DFT results

double perovskite Cs2TlAgBr6; HSE06; volume per atom: 35.0 Å^3/atom
hexagonal InGaO3 (#194); PBE; volume per atom: 12.0 Å^3/atom; vs measured: volume = 11.42 Å³/atom (diffraction)
NaLuS2 (sodium lutetium sulfide) (#166); BEEF-vdW; volume per atom: 22.1 Å^3/atom; vs measured: volume = 21.69 Å³/atom (300 K, diffraction)
rock-salt yttrium monoantimonide (#225); r2SCAN+rVV10, at 300 K with vibrations; volume per atom: 29.8 Å^3/atom; vs measured: volume = 29.28 Å³/atom (diffraction)
Ni3Ti-type TiPd3; LDA; volume per atom: 14.1 Å^3/atom; vs measured: TiPd3 (Pm-3m): volume = 13.94 Å³/atom (diffraction)
LaOs4Sb12 (Im-3); BLYP; volume per atom: 26.2 Å^3/atom
Cr2(SO4)3 (chromium(III) sulphate) (#148); HSE06+D3 (remark: D3 may have made this false); volume per atom: 12.2 Å^3/atom; vs measured: volume = 12.30 Å³/atom (diffraction)
BaSn2S5 (#56); vdW-DF-cx; volume per atom: 24.8 Å^3/atom; vs measured: volume = 25.21 Å³/atom (293 K, diffraction)